According to GGA-PBEsol, KLi$_2$LaI$_6$ (space group #146) has a volume of 37.2 Å³/atom.
According to GGA-PBEsol, TaRu (space group #74) has a volume of 15.6 Å³/atom. When TaRu (P4/mmm) is measured, the volume is 15.79 Å³/atom (diffraction).
According to r2SCAN+SOC, Sr$_2$FeTaO$_6$ (space group #123) ((001)-plane biaxial strain: +3%) has a net magnetic moment of 0.49 μB/atom.
At the GGA-PBEsol level, CoSi$_2$ (space group #12) (fixed CoGe$_2$ cell) shows a mean distance to the nearest neighbour of 2.394 Å and a mean distance from the Si site to its first shell of neighbours of 2.520 Å.
According to GGA-PBEsol, Cu$_2$MnGa (space group #225) has an elastic constant C12 of 141.6 GPa, an elastic constant C44 of 103.3 GPa, a largest spin moment on one atom of 3.319 μB and a Poisson's ratio (Hill average) of 0.381.
According to MN12-SX, Tl$_2$TeS$_4$ (space group #12) has a calculated smallest direct gap of 1.672 eV.
According to r²SCAN, AgSi$_2$AsP$_2$ (space group #9) has a mean distance from the P site to its 4 nearest neighbours of 2.325 Å.
According to evGW0@PBEsol, YAuOS (space group #67) (fixed LaAuOS cell) has a calculated band gap of 1.00 eV.